| Formula | Space group | Case | Functional | Remark | Result | expt. |
|---|---|---|---|---|---|---|
| Co6TiSiGe5 | P6mm | - | PBE | doubtful: it includes the strain energy of another functional's geometry | formation energy -0.3 eV/atom | - |
| Sn | Pm-3m | at 0.5 GPa | PW91 | doubtful | mean Fermi velocity 13.03 10⁵ m/s | - |
| Cs2PdBr4 | P4/mmm | - | r2SCAN | doubtful | electron effective mass 1.17 m_e | - |
| NbN | P63mc | - | r2SCAN | - | formation energy -0.9 eV/atom | NbN (phase not stated): formation enthalpy -1.22 eV/atom (298 K) |
| CoPtNi2Si4 | Pm | -1% biaxial strain in the (001) plane | r2SCAN | - | theoretical band gap 0.0 eV | - |
| Sr2RuGeO6 | I4/m | - | MACE-MPA-0 (machine-learned potential) | - | volume 12 Å³/atom | - |
| AsAl2B3N6 | Amm2 | - | LDA | - | density of states within about 0.4 eV of the Fermi level 0.286 states/eV per atom | - |
| 4H-Ge | - | shear strain of +1.8% between the [1-100] and [11-20] directions | PBE | without LO-TO splitting | highest zone-center phonon 277 cm-1 | unstrained Ge (diamond, Fd-3m): highest zone-centre phonon 300.6 cm⁻¹ (Raman) |
| ZrTiO4 | P-421m | - | PBE | - | theoretical band gap 2.3 eV | ZrTiO4 (alloy, Pbcn): band gap 3.65 eV (diffuse reflectance at room temperature) |
| ZrSi2O6 | C222 | +1.5% biaxial strain in the (001) plane | PBEsol | - | theoretical smallest direct gap 5.063 eV | - |
| ZnAl | R-3m | (0001) in-plane biaxial strain of +1% | PBE | - | volume 16 Å³/atom | - |
| Hf2TiSiO8 | I-4m2 | uniaxial strain ε = -1.2% along [110] | PET-OMat-S (machine-learned potential) | - | volume 12 Å³/atom | - |
| Cu3Bi3Sn2 | P4mm | - | PET-OMAD-S (machine-learned potential) | - | formation energy 0.2 eV/atom | - |
| BaCaSb4O12 | P-31m | - | PBE | - | volume 16 Å³/atom | - |
| Pb4SnS2Te3 | C2/m | (001) in-plane biaxial strain of +1% | PBEsol | - | energy relative to the unstrained cell 1.760 meV/atom; mean in-plane stress, positive in tension 0.953 GPa | - |
| RuNiAl2 | P4/mmm | - | PET-OMat-S (machine-learned potential) | - | bulk modulus 170 GPa | - |
| Ta3NbC4 | Pmmm | uniaxial strain ε = -0.75% along [001] | PBE | - | energy relative to the unstrained cell 1.074 meV/atom; uniaxial stress, positive in tension -3.643 GPa | - |
| cubic spinel CuRh2O4 | - | (001) in-plane biaxial strain of +1% | PBE | doubtful | density of states within about 0.4 eV of the Fermi level 0.654 states/eV per atom; spin polarisation near the Fermi level -19.44 % | - |
| InGa7Se7S | P3m1 | - | PBE+D3(BJ) | - | volume 25 Å³/atom | - |
| GaAlAsSb | R3m | under biaxial strain of +2% in the (10-10) plane, other dimensions fixed | PBE | - | energy relative to the unstrained cell 8.419 meV/atom; mean in-plane stress, positive in tension 2.400 GPa | - |
| cubic KBH4 | F-43m | - | GW (G0W0@PBE) | - | theoretical band gap 9.5 eV | - |
| SnI4 | P-43m | - | PET-OMat-S+D3(BJ) (machine-learned potential) | - | bulk modulus 5 GPa | SnI4 (Pa-3): bulk modulus 7.9 GPa (298 K, isothermal) |
| NiAuRuAl | Pmmm | at 9 GPa | SCAN | - | density of states within about 0.2 eV of the Fermi level 0.789 states/eV per atom; mean Fermi velocity 2.726 10⁵ m/s | - |
| beta-quartz GeO2 | P6222 | - | r2SCAN | doubtful: it includes the strain energy of another functional's geometry | formation energy -1.7 eV/atom | GeO2 (phase not stated): formation enthalpy -580 kJ/mol (298 K) |